Calculated properties

Compound	Symmetry	System	experimental value	Functional	Remark	Result
C16H10ZnN4O2	P-1	at 2 GPa	-	r²SCAN+D3(BJ)	-	calculated smallest direct gap 2.530 eV
Ag2 Co1 Ge1 Se4	Pmn21	-	-	DFT-HSE06	not the ground state; doubtful	calculated band gap 1.1 eV
Cd5 Sc4 Zr1	P4/mmm	-	-	DFT-r2SCAN	-	formation energy -0.3 eV per atom
As2 Cd1 Ge2 P2 Zn1	C2	-	-	GLLB-SC	-	calculated band gap 1.0 eV
Fe3 Rh5	P4/mmm	-	-	r²SCAN+rVV10	doubtful: it includes the strain energy of another functional's geometry	formation energy 0.0 eV per atom
Ca1 Cd5 Se6	C2/m	on the lattice of CaMg5Se6	-	DFT-r2SCAN	-	mean distance to the nearest neighbour 2.736 Å; mean distance from the Cd site to its 6 nearest neighbours 2.763 Å
NdRu2AsP	I4mm	-	-	DFT-PBEsol	doubtful	density of states within about 0.2 eV of the Fermi level 1.939 states/eV per atom
C4 Lu1 Mn4 Sc1	F222	+3.6% biaxial strain in the (001) plane, other dimensions held	-	r²SCAN+SOC	-	density of states within about 0.2 eV of the Fermi level 0.761 states/eV per atom
α-AgGaO2	-	-0.8% uniaxial strain along [0001]	-	DFT-PBEsol	-	mean electron effective mass 0.34 electron masses
rhombohedral LaAlO3	-	+3.6% shear strain between [1-100] and [11-20]	unstrained LaAlO3 (rhombohedral perovskite, R-3c): band gap 5.5 eV (single crystal, 300 K, VUV optical absorption)	r²SCAN0	-	calculated smallest direct gap 6.294 eV
Al5 C4 Zr1	P3m1	-	-	MS1	-	volume 13 Å³ per atom
Mg2 Se2 Te5 Zn5	R3m	-	-	DFT (LDA)	-	calculated smallest direct gap 0.669 eV
Al2 B2 Ir1 Mn2	Cmmm	-	-	DFT-r2SCAN	-	density of states within about 0.2 eV of the Fermi level 0.499 states/eV per atom; spin polarisation near the Fermi level 2.76 %; largest spin moment on one atom 1.820 μB
Co2 Ni1 Pt2	Imm2	-	-	DFT-r2SCAN	-	net magnetic moment 1.1 μB per atom
IrCo2PdGa4	R-3m	-	-	HSE12s	-	density of states within about 0.2 eV of the Fermi level 0.296 states/eV per atom; spin polarisation near the Fermi level 6.72 %; largest spin moment on one atom 1.886 μB
CaMg2As2O8	R-3	-	-	SevenNet-0 (machine-learned potential)	-	elastic constant C44 26.72 GPa; Poisson's ratio (Hill average) 0.288; longitudinal speed of sound in a polycrystal 5.247 km/s; transverse speed of sound in a polycrystal 2.862 km/s; elastic Debye temperature 413.1 K